DFT results

A nanosheet of ordered PbTe0.5Se0.5 was studied in rev-vdW-DF2, where its ionization potential (IP) equals 4.48 eV.
Within PBE+D3(BJ), a sheet of CdZnBr4 (C2/m) (2 layers) is found to have an ionization potential (IP) of 7.04 eV.
Within rev-vdW-DF2, a nanosheet of α-GeSe (1 layer) is found to have an ionization potential (IP) of 4.68 eV. In experiments on GeSe (orthorhombic layered, Pnma), the ionisation energy is 5.48 eV (XPS).
Within DFT-PBE, the (11-20) surface plane of Al2 N1 P1 (P3m1) (5.2 Å film) is found to have an ionization potential (IP) of 5.35 eV.
Within DFT-r2SCAN, the (010) surface of Mg5ZnO6 (Cmmm) (12.7 Å film) is found to have an ionization potential (IP) of 4.47 eV.
The (100) surface plane of ordered GaP0.2As0.4Sb0.4 (Imm2) (6.3 Å film) was studied in BLYP, where its ionization potential (IP) equals 4.53 eV.
The (100) surface plane of Ga2 In1 Sb3 (I-4m2) (4.4 Å film) was studied in PBEsol+D3(BJ), where its ionization potential (IP) equals 4.70 eV.
The (0001) surface plane of trigonal Te (11.9 Å film) was studied in DFT-PBEsol, where its ionization potential (IP) equals 5.26 eV. In the lab, Te (P3121) shows an ionisation energy of 4.9 eV (sum of gap and electron affinity).
A nanosheet of Bi1 Br1 O1 was studied in DFT-PBE, where its ionization potential (IP) equals 7.47 eV.
Within vdW-DF-C09, a nanosheet of orthorhombic GeS (Pnma) (3 layers) is found to have an ionization potential (IP) of 4.85 eV. Experiment gives GeS (orthorhombic (GeS-type, Pnma)) an ionisation energy of 5.7 eV (photoemission).
Within r2SCAN+D3(BJ), a nanosheet of Cu1 I1 (P4/nmm) (5 layers) is found to have an ionization potential (IP) of 4.79 eV. Measurements on Cu1 I1 (F-43m) find an ionisation energy of 5.2 eV.
Within DFT-PBE, the (10-10) surface plane of wurtzite AlSb (11.4 Å film) is found to have an ionization potential (IP) of 4.84 eV. As measured, AlSb (phase not stated) has an ionisation energy of 5.22 eV (photothreshold).
A nanosheet of Mo1 Se1 Te1 (P63mc) (3 layers) was studied in DFT (LDA) (remark: doubtful), where its ionization potential (IP) equals 5.69 eV.
The (11-20) surface plane of CuPt-ordered In0.5Ga0.5As (4.2 Å film) was studied in DFT-PBEsol, where its ionization potential (IP) equals 5.20 eV.
A nanosheet of ordered In0.5Ga0.5S0.5Se0.5 (R3m) (3 layers) was studied in PBE0@PBE (remark: doubtful), where its ionization potential (IP) equals 6.43 eV.
The (110) surface of zinc-blende AlAs (F-43m) (18.2 Å film) was studied in PBE+D3, where its ionization potential (IP) equals 5.38 eV. In experiments on AlAs (F-43m), the ionisation energy is 6 eV.
Within HSE06@PBE, the (110) surface plane of thortveitite-type Y2Si2O7 (16.1 Å film) is found to have an ionization potential (IP) of 7.67 eV.
Within HSE06@PBE, a nanosheet of ordered WS0.5Se1.5 (C2/m) (2 layers) is found to have an ionization potential (IP) of 4.98 eV.
The (0001) surface plane of hexagonal GeO2 (15.2 Å film) was studied in DFT-PBE, where its ionization potential (IP) equals 8.36 eV.
The (111) surface of diamond cubic Si (Fd-3m) (6.3 Å film, hydrogen-capped) was studied in DFT-PBEsol, where its ionization potential (IP) equals 4.89 eV.
Within PBEsol+D3, a nanosheet of Ga3 S2 Se1 (C2/m) (1 layer) is found to have an ionization potential (IP) of 6.06 eV.
Within HSE06+D3(BJ), a nanosheet of ordered Sb2S1.5Se1.5 (Pm) (2 layers) is found to have an ionization potential (IP) of 5.48 eV.
Within DFT-HSE06, the (100) surface plane of ferrotapiolite (FeTa2O6) (9.6 Å film) is found to have an ionization potential (IP) of 6.58 eV.
The (11-20) surface plane of As2 In3 P1 (P3m1) (8.5 Å film) was studied in DFT-PBE, where its ionization potential (IP) equals 4.92 eV.